Task: estimate the r2SCAN+U result for NaVO2 (space group I41/a).
Answer: ΔH_f -2.3 eV atom⁻¹

Task: estimate the r2SCAN+rVV10 result for CsCdCl3 (cesium cadmium chloride) (space group P4/mmm).
Answer: ΔH_f -1.8 eV atom⁻¹
As measured, CsCdCl3 (6-layer polytype, P63/mmc) has a formation enthalpy of -873 kJ/mol, or -1.81 eV/atom (powder, 298.1 K, solution calorimetry).

Task: estimate the GGA-PBE result for post-perovskite CaPtO3.
Answer: ΔH_f -1.6 eV atom⁻¹

Task: estimate the r²SCAN result for V3Co5Ni4 (space group C2/m).
Answer: ΔH_f -0.1 eV atom⁻¹

Task: estimate the r²SCAN result for RaMnCrO4 (space group Cc).
Answer: ΔH_f -2.4 eV atom⁻¹

Q: What does r²SCAN give for CaIr2P2 (space group I4/mmm) (spin-unpolarized)?
A: The ΔH_f is -0.9 eV atom⁻¹.

Task: estimate the r²SCAN result for CaGd4O4(BO3)2 (space group P-1).
Answer: ΔH_f -3.4 eV atom⁻¹

Q: What does r2SCAN+rVV10 give for anti-Ruddlesden–Popper Ca4As2O?
A: The ΔH_f is -2.0 eV atom⁻¹.

Q: What does r²SCAN give for CeTi2Si2C (space group P4/mmm)?
A: The ΔH_f is -0.8 eV atom⁻¹.

Task: estimate the r2SCANh result for LuO(OH) (lutetium oxyhydroxide) (space group Pnma).
Answer: ΔH_f -2.8 eV atom⁻¹

Q: What does GGA-PBE give for LaSCl (space group Pnma)?
A: The ΔH_f is -2.3 eV atom⁻¹.

Task: estimate the r2SCAN+rVV10 result for FeI3 (space group R-3).
Answer: ΔH_f -0.3 eV atom⁻¹

Task: estimate the GGA-PBE result for KTl2Bi (space group Fm-3m).
Answer: ΔH_f -0.2 eV atom⁻¹

Q: What does HSE06+D3 give for Th2CTe2 (space group R-3m)?
A: The ΔH_f is -0.8 eV atom⁻¹.

Task: estimate the r²SCAN result for Heusler Co2TiSi (spin-unpolarized).
Answer: ΔH_f -0.5 eV atom⁻¹
Experiment gives Co2TiSi (Fm-3m) a formation enthalpy of -245 kJ/mol (give or take 0.018, at 298 K, by direct synthesis calorimetry).

Task: estimate the r²SCAN result for Na4NiO4 (space group P-1).
Answer: ΔH_f -1.3 eV atom⁻¹

Q: What does r2SCAN+rVV10 give for RbK3Pd2C4 (space group P3m1)?
A: The ΔH_f is 0.0 eV atom⁻¹.

Q: What does r²SCAN give for Ba3ZnTiN4 (space group P4/nmm)?
A: The ΔH_f is -1.0 eV atom⁻¹.

Task: estimate the r²SCAN result for CsRbSe2 (space group Imm2).
Answer: ΔH_f -1.1 eV atom⁻¹

Task: estimate the r²SCAN result for NaMgSb (space group F-43m).
Answer: ΔH_f -0.6 eV atom⁻¹

Task: estimate the rev-vdW-DF2 result for LiTi2Cl6 (space group P-31m).
Answer: ΔH_f -1.8 eV atom⁻¹

Q: What does r2SCAN+rVV10 give for AgScTe2 (space group R-3m)?
A: The ΔH_f is -0.9 eV atom⁻¹.

Q: What does GGA-PBE give for LiMgPtSn (space group F-43m)?
A: The ΔH_f is -0.7 eV atom⁻¹.

Q: What does r2SCAN+rVV10 give for Cs3Zn4Sb5O18 (space group C2)?
A: The ΔH_f is -1.7 eV atom⁻¹.

Q: What does r2SCAN+D4 give for (Cl2O)(Cl2)2·H2O (space group P21)?
A: The ΔH_f is -0.3 eV atom⁻¹.

Task: estimate the r²SCAN result for Tl3AlF6 (space group C2/m).
Answer: ΔH_f -2.7 eV atom⁻¹

Task: estimate the r²SCAN result for delafossite PdCrO2.
Answer: ΔH_f -1.7 eV atom⁻¹

Task: estimate the r²SCAN result for Pd4SbTe7 (space group P3m1).
Answer: ΔH_f -0.3 eV atom⁻¹

Q: What does GGA-PBEsol give for CrThS3 (space group Pnma)?
A: The ΔH_f is -1.4 eV atom⁻¹.

Q: What does r²SCAN give for Na2HgSnS4 (space group Pc)?
A: The ΔH_f is -0.8 eV atom⁻¹.

Q: What does r2SCAN+U give for RbFe2F7 (space group Cm)?
A: The ΔH_f is -2.4 eV atom⁻¹.

Q: What does r²SCAN give for RhAsSe (space group P213)?
A: The ΔH_f is -0.7 eV atom⁻¹.